[r²SCAN+rVV10] hexagonal BP (P63/mmc): bulk modulus B0 = 73 GPa; vs experiment: BP (F-43m): bulk modulus = 173 GPa
[GGA-PBE] PbBi (P4/mmm): bulk modulus B0 = 44 GPa
[GGA-PBEsol] cubic perovskite BaIrO3: bulk modulus B0 = 184 GPa
[PET-OMAD-S (machine-learned potential)] rhombohedral Pb2Si3C5 (R3m): bulk modulus B0 = 156 GPa
[PET-OMat-S (machine-learned potential)] CrTiWN3 (P-3m1): bulk modulus B0 = 287 GPa
[AM05] rock-salt TaC (Fm-3m): bulk modulus B0 = 350 GPa; vs experiment: bulk modulus = 330 GPa (298 K, isothermal)
[rigid-ion Morse (force field)] LiNbO3-type MgTiO3 (R3c): bulk modulus B0 = 195 GPa; vs experiment: MgTiO3 (R-3): bulk modulus = 161 GPa (single crystal, high-pressure single-crystal X-ray diffraction)
[GGA-PBEsol] cubic RbBi2 (Fd-3m): bulk modulus B0 = 32 GPa
[SevenNet-l3i5+D3(BJ) (machine-learned potential)] cubic HfO2: bulk modulus B0 = 259 GPa; vs experiment: HfO2 (PbCl2 type, Pnma): bulk modulus = 340 GPa
[RPBE] InAlP2 (P-6m2): bulk modulus B0 = 60 GPa
[GGA-PBEsol] wurtzite AlSb: bulk modulus B0 = 54 GPa; vs experiment: AlSb (zincblende, F-43m): bulk modulus = 58.2 GPa
[MACE-MPA-0 (machine-learned potential)] Mn2Ni (P4/nmm): bulk modulus B0 = 141 GPa
[MACE-MPA-0 (machine-learned potential)] cubic perovskite SrZrO3: bulk modulus B0 = 157 GPa; vs experiment: SrZrO3 (Pnma): bulk modulus = 157 GPa (powder, quoted from McKnight et al. and Knight and Bull)
[PET-MAD-S 1.6 (machine-learned potential)] cubic Pb3SiGe4 (P-43m): bulk modulus B0 = 50 GPa
[rev-vdW-DF2] hexagonal WS2 (P63/mmc), constrained to the WSe2 lattice: bulk modulus B0 = 26 GPa; vs experiment: unstrained WS2 (P63/mmc): bulk modulus = 61 GPa
[PET-OMAD-S (machine-learned potential)] ZnGeN2 (R3m): bulk modulus B0 = 158 GPa
[PET-OMAD-S (machine-learned potential)] rhombohedral GeSe (R3m): bulk modulus B0 = 40 GPa; vs experiment: GeSe (Pnma): bulk modulus = 37.9 GPa
[PET-OMat-S+D3(BJ) (machine-learned potential)] Ti2NbVO8 (Cm): bulk modulus B0 = 168 GPa
[GGA-PBEsol] tetragonal Al3PAs2 (I-4m2): bulk modulus B0 = 77 GPa
[EAM (force field)] tetragonal FeCo2Ni (P4mm): bulk modulus B0 = 161 GPa
[MACE-MPA-0 (machine-learned potential)] tetragonal MnPtAs (P42/mmc): bulk modulus B0 = 122 GPa
[DFT-LDA] cubic NiTe2 (Pa-3): bulk modulus B0 = 97 GPa; vs experiment: NiTe2 (P-3m1): bulk modulus = 53.3 GPa (synchrotron powder XRD at room temperature)
[GGA-PBE] α-Sn (Fd-3m): bulk modulus B0 = 36 GPa; vs experiment: bulk modulus = 43 GPa (diamond cubic (alpha))
[GGA-PBEsol] trigonal NbSiC2 (P3m1): bulk modulus B0 = 205 GPa
[PET-MAD-S 1.6 (machine-learned potential)] cubic ZnO (Fm-3m), constrained to the NiO lattice: bulk modulus B0 = 303 GPa; vs experiment: unstrained ZnO (wurtzite, P63mc): bulk modulus = 142.4 GPa
[GGA-PBE] wurtzite GaAs: bulk modulus B0 = 60 GPa; vs experiment: GaAs (zincblende, F-43m): bulk modulus = 75.5 GPa (300 K)
[PET-OMAD-S (machine-learned potential)] L12 TaCo3 (Pm-3m): bulk modulus B0 = 250 GPa
[PET-OMAD-S (machine-learned potential)] HfWCSi (R3m): bulk modulus B0 = 185 GPa
[revPBE] wurtzite SiGe (P63mc): bulk modulus B0 = 71 GPa
[SevenNet-l3i5 (machine-learned potential)] tetragonal Sc2YN3 (I4/mmm), constrained to the Sc2InN3 lattice: bulk modulus B0 = 223 GPa
[GGA-PBEsol] Si-III: bulk modulus B0 = 90 GPa; vs experiment: bulk modulus = 117 GPa (Si-III (bc8), pressure derivative fixed at 5, compression)
[PBE+D3(BJ)] gray As (R-3m): bulk modulus B0 = 57 GPa; vs experiment: bulk modulus = 41.2 GPa (single crystal, single-crystal X-ray diffraction in helium at room temperature)